First-principles data

DFT (r2SCAN) run on Cr2F5 [C2/c] finished: density = 3.71 g/cm³, formation energy ΔE_cp relative to the most competing phases = 27 meV per atom, E_coh per atom = 4.55 eV per atom
DFT (r2SCAN) run on Na2Li2PbO4 [C2, no. 5] finished: formation enthalpy = -1.63 eV per atom
hybrid DFT (HSE06) run on La2HgZrO6 [Pnnm, no. 58] finished: calculated minimum direct energy gap = 4.05 eV
DFT (r2SCAN) run on Na2SnF6 [P4_2/mnm, no. 136] finished: density = 3.61 g/cm³, formation energy ΔE_cp relative to the most competing phases = -61 meV per atom, E_coh per atom = 4.13 eV per atom [experiment: Na2SnF6 (tetragonal): density = 3.64 g/cm³]
DFT-PBE run on ScNi2Sn [P6_3/mmc, no. 194] finished: density = 7.21 g/cm³, formation energy ΔE_cp relative to the most competing phases = 17 meV per atom, E_coh per atom = 4.73 eV per atom, Fermi-level density of states = 0.63 per eV per atom
vdW-DF3-opt2 run on SrIBr [Pnma, no. 62] finished: volume = 32.6 Å3/atom
hybrid DFT (HSE06) run on full-Heusler Li2TlBi finished: calculated energy band gap = 0.00 eV
DD-r2SCANH with spin-orbit coupling run on Cs2CaScBr6 [P-6m2, no. 187] finished: E_g^dir − E_g (DD-r2SCANH) = 0.24 eV
G0W0@HSE06 run on rhombohedral double perovskite La2NiMnO6, start: HSE06 finished: G₀W₀(HSE06) fundamental gap = 3.22 eV, smallest same-spin direct gap from G0W0 on top of HSE06 = 3.85 eV, splitting between majority- and minority-spin conduction band edges in HSE06-based G0W0 = 0.74 eV, VBM exchange splitting ΔE_ex (G₀W₀/HSE06) = 0.27 eV [experiment: La2NiMnO6 (monoclinic B-site ordered double perovskite, P21/c): band gap = 1.42 eV (ceramic, UV-visible absorption)]
DFT-PBE run on Rb2HoIO6 [Fm-3m, no. 225] (remark: 4f moments left out) finished: net magnetic moment μ = 0.00 μ_B/atom
DFT (r2SCAN) run on La7Pt3 [P6_3mc, no. 186] finished: formation enthalpy = -0.84 eV per atom
DFT (r2SCAN) run on Li5Pt2H12 [C2, no. 5] finished: density = 4.08 g/cm³, formation energy ΔE_cp relative to the most competing phases = 81 meV per atom, E_coh per atom = 2.85 eV per atom, Fermi-level density of states = 0.14 per eV per atom